Simulation summary

When rock-salt RbH in Fm-3m is calculated with DFT-PBE, the a-axis length is 6.030 Å, the mass per unit volume is 2.619 g/cm^3, the mean nearest-neighbour (NN) spacing is 3.015 Å and the mean separation ⟨d⟩ between rubidium and its 6 closest neighbors is 3.015 Å. When RbH (Fm-3m) is measured, a = 6.04 Å (NaCl type (B1)) and the density is 2.6 g/cm³ (cubic, 298 K).

When TaB in Cmcm is calculated with DFT-PBEsol, the a-axis length is 3.265 Å, the unit-cell edge length b is 8.654 Å, the c-axis lattice parameter is 3.148 Å, the mass per unit volume is 14.32 g/cm^3, the mean nearest-neighbour (NN) spacing is 2.136 Å and the separation of the closest pair of atoms is 1.887 Å. In experiments on it, a = 3.28, b = 8.67, c = 3.15 Å (polycrystal, X-ray diffraction, on the paper's own axes) and the density is 14.28 g/cm³.

When Ti3PtSi4 in No. 6 is calculated with DFT-PBEsol, the a-axis length is 4.924 Å, the unit-cell edge length b is 3.716 Å and the c-axis lattice parameter is 6.329 Å.

We ran DFT-PBE on N substituting for O (site 3 of 6) in MgZn2O3 in Cm (1 in 18) and found that its a-axis length is 11.95 Å, its unit-cell edge length b is 3.309 Å, its c-axis lattice parameter is 7.710 Å, its mean distance between the dopant and its 4 nearest neighbours is 2.004 Å and its change in average atomic volume is 0.197 %.

When YB2C2 in No. 127 is calculated with DFT (r2SCAN), the a-axis length is 5.333 Å, the c-axis lattice parameter is 3.588 Å, the mass per unit volume is 4.378 g/cm^3, the mean nearest-neighbour (NN) spacing is 1.752 Å and the mean separation ⟨d⟩ between yttrium and its 16 closest neighbors is 2.713 Å. Experimentally, it has a = 5.351, c = 3.561 Å (powder X-ray diffraction).

We ran DFT-PBEsol on rock-salt scandium mononitride in No. 225 and found that its a-axis length is 4.472 Å, its mass per unit volume is 4.378 g/cm^3, its mean nearest-neighbour (NN) spacing is 2.236 Å and its mean separation ⟨d⟩ between scandium and its 6 closest neighbors is 2.236 Å. When ScN (Fm-3m) is measured, a = 4.496 Å (NaCl type, 298 K) and the density is 4.21 g/cm³ (cubic, theoretical (fully dense) density).

We ran r2SCAN+D3(BJ) on ordered W0.75Mo0.25S0.5Te1.5 in No. 6 and found that its a-axis length is 6.257 Å, its unit-cell edge length b is 3.385 Å, its c-axis lattice parameter is 13.77 Å and its lattice angle β of the conventional cell is 90.04 deg.

When Sb substituting for Te in SnPb3TeSe3 in Cm (1 in 4) is calculated with DFT-PBE, the a-axis length is 9.085 Å, the unit-cell edge length b is 8.927 Å, the c-axis lattice parameter is 6.208 Å, the mean distance between the dopant and its 6 nearest neighbours is 3.131 Å and the change in average atomic volume is -0.028 %.

We ran PBE+D3(BJ) on NbMoS2Se2 in P-6m2 and found that its a-axis length is 3.287 Å and its c-axis lattice parameter is 12.20 Å.

We ran DFT-PBE on the point defect Zn_Cu (site 2 of 2) in famatinite-type Cu3AsSe4 (8.33% Zn doping) and found that its a-axis length is 5.663 Å, its c-axis lattice parameter is 11.23 Å, its mean distance between the dopant and its 4 nearest neighbours is 2.504 Å and its change in average atomic volume is 1.211 %.

When the point defect Cl_O in TiSiN2O in No. 9 (25% Cl doping) is calculated with DFT-PBEsol, the a-axis length is 9.877 Å, the unit-cell edge length b is 5.845 Å, the c-axis lattice parameter is 5.053 Å, the mean distance between the dopant and its 2 nearest neighbours is 2.302 Å and the change in average atomic volume is 3.419 %.

When the point defect Se_P in FePI in No. 31 (substituted fraction x = 1/8) is calculated with DFT-PBEsol, the a-axis length is 3.548 Å, the unit-cell edge length b is 5.110 Å, the c-axis lattice parameter is 5.861 Å, the mean distance between the dopant and its 3 nearest neighbours is 2.333 Å and the change in average atomic volume is 1.997 %.

When MoVS2Te2 in No. 187 is calculated with PBE+D3(BJ), the a-axis length is 3.269 Å and the c-axis lattice parameter is 12.95 Å.

We ran DFT-PBEsol on Ge substituting for C (site 1 of 5) in 15R-SiC in R3m (1 in 20) and found that its a-axis length is 3.120 Å, its c-axis lattice parameter is 38.32 Å, its mean distance between the dopant and its 4 nearest neighbours is 2.154 Å and its change in average atomic volume is 4.054 %.

When the point defect Ta_Ti (site 1 of 2) in HfWTi2O8 in No. 6 (substituted fraction x = 1/8) is calculated with DFT-PBEsol, the a-axis length is 6.418 Å, the unit-cell edge length b is 3.967 Å, the c-axis lattice parameter is 8.209 Å, the mean distance between the dopant and its 5 nearest neighbours is 1.939 Å and the change in average atomic volume is 0.698 %.

We ran DFT-PBEsol on In3AsSb2 in No. 156 and found that its a-axis length is 4.512 Å and its c-axis lattice parameter is 11.05 Å.

We ran DFT-PBEsol on the point defect F_O in manganese(II) metaphosphate in No. 162 (substituted fraction x = 1/18) and found that its a-axis length is 4.532 Å, its c-axis lattice parameter is 4.731 Å, its mean distance between the dopant and its 2 nearest neighbours is 1.960 Å and its change in average atomic volume is 2.219 %.

We ran DFT-PBEsol on HfCoNiSi2 in No. 119 and found that its a-axis length is 3.688 Å and its c-axis lattice parameter is 9.629 Å.

When Zr4C3N in No. 166 is calculated with DFT-PBE, the a-axis length is 3.316 Å, the c-axis lattice parameter is 32.42 Å, the mass per unit volume is 6.695 g/cm^3, the mean nearest-neighbour (NN) spacing is 2.319 Å and the separation of the closest pair of atoms is 2.295 Å.

When the point defect Zn_Ga in ordered InGa0.5Al0.5O3 in No. 187 (substituted fraction x = 1/4) is calculated with DFT-PBEsol, the a-axis length is 3.300 Å, the c-axis lattice parameter is 11.99 Å, the mean distance between the dopant and its 5 nearest neighbours is 1.981 Å and the change in average atomic volume is 0.476 %.

When GeSi4 in C2/m is calculated with DFT-PBE, the a-axis length is 6.774 Å, the unit-cell edge length b is 3.913 Å and the c-axis lattice parameter is 16.09 Å.

We ran DFT (r2SCAN) on the point defect N_O (site 1 of 3) in B-tantalum(V) oxide in No. 15 (10% N doping) and found that its a-axis length is 13.01 Å, its unit-cell edge length b is 4.878 Å, its c-axis lattice parameter is 5.549 Å, its mean distance between the dopant and its 2 nearest neighbours is 1.985 Å and its change in average atomic volume is 1.646 %.

We ran DFT-PBEsol on Ga2AlAs3 in P3m1 and found that its a-axis length is 4.024 Å and its c-axis lattice parameter is 19.69 Å.

When Cs2RbI3 in I4/mmm is calculated with DFT-PBEsol, the a-axis length is 5.335 Å, the c-axis lattice parameter is 22.57 Å, the mass per unit volume is 3.783 g/cm^3, the mean nearest-neighbour (NN) spacing is 3.720 Å and the separation of the closest pair of atoms is 3.677 Å.

When the point defect S_P in molybdenum monophosphide in No. 194 (6.25% S doping) is calculated with DFT-PBEsol, the a-axis length is 3.207 Å, the c-axis lattice parameter is 12.71 Å, the mean distance between the dopant and its 6 nearest neighbours is 2.441 Å and the change in average atomic volume is 0.018 %.

We ran PBE+D3(BJ) on the point defect S_Se (site 1 of 7) in ordered W0.25Mo0.75Se1.75Te0.25 in No. 1 (substituted fraction x = 1/14) and found that its a-axis length is 3.297 Å, its unit-cell edge length b is 5.706 Å, its c-axis lattice parameter is 13.29 Å, its mean distance between the dopant and its 3 nearest neighbours is 2.409 Å and its change in average atomic volume is -0.728 %.

When Al substituting for Mn in cubic perovskite KMnF3 in Pm-3m (1 in 8) is calculated with DFT-PBEsol, the a-axis length is 4.154 Å, the mean distance between the dopant and its 6 nearest neighbours is 1.838 Å and the change in average atomic volume is -0.745 %.

We ran DFT-PBE on TiSiGe in F222 and found that its a-axis length is 4.939 Å, its unit-cell edge length b is 8.462 Å and its c-axis lattice parameter is 8.697 Å.

When the point defect Al_Sn (next to 4 S and 2 Te) in ordered SnS1.5Te0.5 in No. 46 (substituted fraction x = 1/8) is calculated with DFT-PBE, the a-axis length is 7.362 Å, the unit-cell edge length b is 10.94 Å, the c-axis lattice parameter is 7.619 Å, the mean distance between the dopant and its 6 nearest neighbours is 2.588 Å and the change in average atomic volume is -4.333 %.

When a sheet of Sb2S3 is calculated with DFT-PBE, the a-axis length is 3.861 Å, the unit-cell edge length b is 11.04 Å, the mean nearest-neighbour (NN) spacing is 2.520 Å, the thickness between the outermost atoms is 4.985 Å and the ⟨d_NN⟩ for S is 2.532 Å.

When the point defect N_O in orthorhombic lithium superoxide (substituted fraction x = 1/16) is calculated with DFT-PBE, the a-axis length is 3.939 Å, the unit-cell edge length b is 5.385 Å, the c-axis lattice parameter is 2.834 Å, the average distance from the impurity site to its closest neighbour is 1.211 Å and the change in average atomic volume is 12.31 %.

When ordered AlP0.5As0.5 in No. 6 is calculated with DFT (r2SCAN), the a-axis length is 6.825 Å, the unit-cell edge length b is 3.941 Å, the c-axis lattice parameter is 9.650 Å and the lattice angle β of the conventional cell is 90.02 deg.